monoclinic Cl2H4MnO2 [C2/m, #12], +3% uniaxial strain along [001]
functional: DFT (r2SCAN)
remark: not the ground state
net moment: 0.56 μB/atom

monoclinic Ag2GeS3 [Cm, #8]
functional: hybrid DFT (HSE06)
calculated band gap: 0.00 eV
experiment: Ag2GeS3 (Cmc21): band gap = 1.98 eV (optical absorption edge)

InGa3BP5 [R3m], -2.25% biaxial strain in the (11-20) plane
functional: DFT (r2SCAN)
volume: 19.0 Å³/atom

Cd2SeTe [P3m1], +3% biaxial strain in the (11-20) plane
functional: hybrid DFT (HSE06)
strain normal to the (11-20) plane: -2.699 %

tetragonal InLiNiZr [P4/nmm, #129]
functional: LAK
remark: doubtful: it includes the strain energy of another functional's geometry
energy of formation: -0.19 eV/atom

tetragonal Hf8Pt [I4/mmm, #139]
functional: PET-MAD-S 1.6 (machine-learned potential)
lowest optical phonon at the zone centre (negative if imaginary): -52.14 cm⁻¹

tetragonal AlGaMn [P4_2/mmc, #131]
functional: SevenNet-l3i5 (machine-learned potential)
bulk modulus: 102 GPa

HfNi4Au [F-43m]
functional: AM05
density of states within about 0.2 eV of the Fermi level: 0.636 states/eV per atom

tetragonal MgSSnTe [P4/mmm, #123], at 2 GPa
functional: revTPSS
density of states within about 0.2 eV of the Fermi level: 0.037 states/eV per atom

tetragonal As2Ba2MnO2Zn2 [I4/mmm, #139], spins alternating (101) planes
functional: N12
net moment: 0.00 μB/atom

cubic CeInPt4 [F-43m, #216], +1% biaxial strain in the (001) plane
functional: r2SCAN+SOC
density of states within about 0.2 eV of the Fermi level: 0.865 states/eV per atom

rhombohedral F6NiSr [R-3, #148]
functional: M06-SX
calculated band gap: 5.21 eV

trigonal CrSe8Zr3 [P-3m1, #164]
functional: TM
remark: doubtful: it includes the strain energy of another functional's geometry
energy of formation: -1.14 eV/atom

InB3Al4N8 [R3m]
functional: PET-OMat-S (machine-learned potential)
elastic constant C44: 80.39 GPa
Poisson's ratio (Hill average): 0.386
Vickers hardness (empirical estimate): 7.734 GPa

monoclinic GeSSnTe [Pm, #6], +1.5% uniaxial strain along [010]
functional: TPSS
hole mass (harmonic mean over directions): 0.253 m_e

B11 TiAg [P4/nmm], +1.6% uniaxial strain along [110]
functional: DFT (PBEsol)
density of states within about 0.2 eV of the Fermi level: 0.450 states/eV per atom
energy relative to the unstrained cell: 0.879 meV/atom
uniaxial stress, positive in tension: 1.163 GPa

hexagonal CaH6LuNa [P-6, #174], -0.8% biaxial strain in the (11-20) plane
functional: MN15
calculated smallest direct gap: 6.549 eV

B-type yttrium(III) oxide, +4.5% biaxial strain in the (010) plane
functional: evGW0@PBEsol
calculated band gap: 5.63 eV
experiment: unstrained Y2O3 (Ia-3): band gap = 5.5 eV

B35 iron monogermanide
functional: DFT (r2SCAN)
bulk modulus: 113 GPa
experiment: bulk modulus = 135 GPa (hexagonal kagome parent cell, single crystal, high-pressure single-crystal XRD)

RbKMgSnTe4 [P422]
functional: DFT (PBEsol)
volume: 33.9 Å³/atom

trigonal BaIO6Y [P312, #149]
functional: SevenNet-0 (machine-learned potential)
volume: 17.4 Å³/atom

SnC2O4 [C2/c], -1% biaxial strain in the (001) plane
functional: rev-vdW-DF2
remark: doubtful
mean electron mass: 4.07 m_e

rhombohedral S5SeSn7Te [R3m, #160]
functional: GAM
mean electron mass: 0.21 m_e

Zr7AlN2 [Fm-3m]
functional: DFT (r2SCAN)
energy of formation: -0.89 eV/atom